formula; space group; case; theory; remark; result; measured
Ag4NpO5; I4/m; -; PBEsol; -; lowest zone-center optical phonon frequency (negative if imaginary) 44.32 1/cm; -
W2SnS5Te; Cm; -; r2SCAN+rVV10; -; hole conductivity effective mass (directional harmonic mean) 0.601 mₑ; -
PuIr3B2; P6/mmm; (0001)-plane biaxial strain: +2.4%; MACE-MPA-0 (machine-learned potential); -; V/N 14.0 Å^3/atom; -
vacancy-ordered double perovskite cesium tellurium chloride; Fm-3m; -; LDA; -; V/N 28.3 Å^3/atom; volume 31.65 Å³/atom (diffraction)
NbSn2S5Se; P3m1; -; r2SCAN+SOC; -; computed energy gap 0.00 eV; -
NbVS2Se2; P-3m1; ISPIN = 1; LDA (VWN); -; DOS near E_F (about ±0.4 eV) 0.633 states/eV per atom; -
HfPtSnS6; Cm; -; HSE06+D3(BJ); -; computed E_g (direct) 2.309 eV; -
Ga3AlPAs3; P3m1; (10-10)-plane biaxial strain: +1%; r²SCAN; -; "unit cell dimension c 13.18 Å; mass density 4.546 g cm⁻³; average distance from each atom to its closest neighbor 2.423 Å; minimum distance from P to its nearest neighbors 2.389 Å; longest P bond length in the first coordination shell 2.419 Å; ε_zz (z normal to the (10-10) plane) -0.529 %"; -
wurtzite ZnS; P63mc; +3.6% shear strain between [1-100] and [11-20]; TASK; -; electron effective mass 0.24 mₑ; unstrained ZnS (P63mc): electron mass 0.28 m_e (experimental value quoted from Madelung's 1992 compilation)
tetragonal calcium titanate; I4/mcm; ε_[100] = +0.8%, uniaxial; PBEsol; -; V/N 11.1 Å^3/atom; unstrained CaTiO3 (I4/mcm): volume 11.76 Å³/atom (298 K, diffraction)
Mg8SSe7; P3m1; (0001) plane strained biaxially by -4.5%, remaining dimensions unchanged; evGW0@r2SCAN; -; computed energy gap 4.75 eV; -
Hg3Zn3S4Se2; P3m1; -; HSE06; -; "a-axis lattice constant 4.062 Å; unit cell dimension c 20.15 Å; mass density 6.252 g cm⁻³; average distance from each atom to its closest neighbor 2.457 Å; minimum distance from Zn to its nearest neighbors 2.335 Å; longest Zn bond length in the first coordination shell 2.481 Å"; -
Ti2FePt9; P4/mmm; -; LDA; not the ground state; "DOS near E_F (about ±0.4 eV) 0.774 states/eV per atom; spin polarization around the Fermi energy -31.34 %; largest local magnetic moment (spin contribution) 3.228 μ_B"; -
CoNi3; I4/mmm; -; PBEsol; -; V/N 10.4 Å^3/atom; -
Sr4As2ClBr; P-1; P-1 order; HSE06; -; V/N 32.5 Å^3/atom; -
CdAl4Se7; C2/c; -; SevenNet-0+D3(BJ) (machine-learned potential); -; V/N 25.5 Å^3/atom; -